First-principles data

In the lab, unstrained SiC (R3m) shows a volume of 10.36 Å³/atom (diffraction).
Q: What does DFT (PBE) give for 4H-silicon carbide (+1% uniaxial strain along [0001])?
A: The V/N is 10.6 Å3/atom.

Task: estimate the PET-OMAD-S (machine-learned potential) result for hexagonal NbSiC2 in P63mc, hexagonal.
Answer: bulk modulus B_0 195 GPa

Q: What does MS2 give for AgPd in P3m1?
A: The density of electronic states g(E) within roughly 0.2 eV on either side of the Fermi level is 0.738 states/eV per atom and the mean magnitude of the group velocity on the Fermi surface is 4.359 10⁵ m/s.

Task: estimate the SevenNet-l3i5 (machine-learned potential) result for cubic zirconium monosilicide (ZrSi) in Fm-3m, cubic (remark: without LO-TO splitting).
Answer: highest phonon wavenumber at q = 0 (without LO–TO splitting) 359 cm-1